Simulation summary

According to DFT-r2SCAN, ScTiO2(BO3) [Cc] has an average volume per atom of 10 Å3/atom.
According to DFT-r2SCAN, Ga6ON5 [R3m] has an average volume per atom of 12 Å3/atom.
According to DFT-r2SCAN, GeSi3C4 [P-4m2] has a ρ of 3.97 g/cc, a decomposition energy ΔEd (compound minus competing phases) of 105 meV/atom and a cohesive energy of the solid of 6.16 eV/atom.
At the Boltzmann equation in PET-OMat, on a structure that the potential relaxed and DFT didn't level, NaMoO2 [R-3m] (temperature: 300) shows an average lattice thermal conductivity at room temperature from the Boltzmann transport equation with a machine-learned potential of 14.37 W/m·K, a largest principal value of the lattice thermal conductivity tensor at room temperature (machine learning interatomic potential, phonon BTE) of 19.22 W/m·K, a κL along the lowest-κ direction at room temperature (MLIP, BTE) of 4.68 W/m·K, a ratio of largest to smallest principal lattice thermal conductivity at room temperature from the phonon Boltzmann equation with a machine-learnt potential of 4.11, an isotropic average of κl at room temperature in the absence of isotopic disorder (MLFF-based Boltzmann transport calculation) of 15.03 W/m·K and an average phonon broadening relative to mode frequency at room temperature from the BTE with a machine-learning force field of 1.67 %.
At the DFT-r2SCAN level, Ni3Ga4Ge4 [P-43m] shows a net magnetic moment μ of 0.0 μB/atom.
At the r2SCAN+rVV10 level, Sr2LaY2Se4I2 [R-3m] shows a B0 of 36 GPa.
According to time-dependent r2SCAN, SiP [I4/m] has an energy loss at the strongest EEL peak by time-dependent density functional theory of 17.9 eV.
At the DFT-HSE06 level, In2S15 [R3] shows an average volume per atom of 31 Å3/atom.
According to r2SCAN, static, by perturbation theory, SrBe2Si2O7 [Pmn21] has a maximum static SHG coefficient for parallel polarizations of 0.48 pm/V and a static Kurtz–Perry effective NLO coefficient dKP of 0.37 pm/V.
At the DFT-r2SCAN level, Ti2AlB2N2 [R-3m] shows an E_f of -1.4 eV/atom.
At the DFT-r2SCAN level, LaPd [Pm-3m] shows an average volume per atom of 25 Å3/atom.
According to r2SCANh, Mg3Si5As6 [R3] has an average volume per atom of 23 Å3/atom.
According to DFT-HSE06, delafossite PrCuO2 (remark: 4f levels left out) has a calculated bandgap of 3.7 eV.
At the a fit to the RPA's screening (on r2SCAN's bands) level, AgMgBeAlTe4 [I-4] shows a screening parameter of 1.16 Å⁻¹.
According to DFT-r2SCAN, Li2ZnNi2TiO6 (10-1) [C2/m] has a γ_surf of 0.9 J/m^2.
At the DFT-r2SCAN level, Nb4As3N [P63/mmc] shows a net magnetic moment μ of 0.0 μB/atom.
At the r2SCAN+U level, Ba4NiO5 [P4/nmm] (remark: without LO-TO splitting) shows a highest optical phonon frequency at Γ of 512 cm⁻¹.
At the AMSET (r2SCAN's bands fitted to HSE06's, with spin-orbit coupling) level, argutite (GeO2) shows an AMSET-calculated electron mobility μe at room temperature of 372 cm2/V·s, an n-type PF_max at room temperature calculated with AMSET of 4.6 μW/(cm K²), an AMSET-predicted Seebeck coefficient α at room temperature for 10¹⁹ cm⁻³ electron doping of -117 μV/K, a maximum n-type thermoelectric figure of merit at room temperature for an assumed κL of 0.13, an electron drift mobility along the second-best axis at room temperature from AMSET of 343 cm2/V·s and an electron POP scattering rate at room temperature (undoped crystal) of 14.9 per ps.
At the r2SCAN+U level, Mg2Ni3O8 [P63mc] shows a net magnetic moment μ of 0.0 μB/atom.
At the DFT-r2SCAN level, NaAlSn2Sb4 [I-4] shows a net magnetic moment μ of 0.0 μB/atom.
When YTiO3 (Pnma) is measured, the volume is 11.47 Å³/atom (127 K, diffraction). At the r2SCAN+U level, YTiO3 [P21] shows an average volume per atom of 13 Å3/atom.
At the a learned potential, on a structure that the potential relaxed and DFT didn't level, KPbTiTaS6 [P21/m] shows a mean atomic volume of the structure optimised with a machine-learned potential and not with DFT of 21.88 Å3/atom, an E_f (MLIP energy and geometry, not DFT-relaxed) of -1.152 eV/atom and a MLP-predicted formation energy with respect to competing phases for a structure relaxed by the MLP only, without DFT of 6 meV/atom.
According to DFT-r2SCAN, VMn2Co3Ge3 [Pnma] has a modulus of elasticity in shear of 69 GPa and a Young's modulus of 180 GPa.
According to DFT-r2SCAN, SnMoO4 [I41/a] has an E_f of -1.8 eV/atom.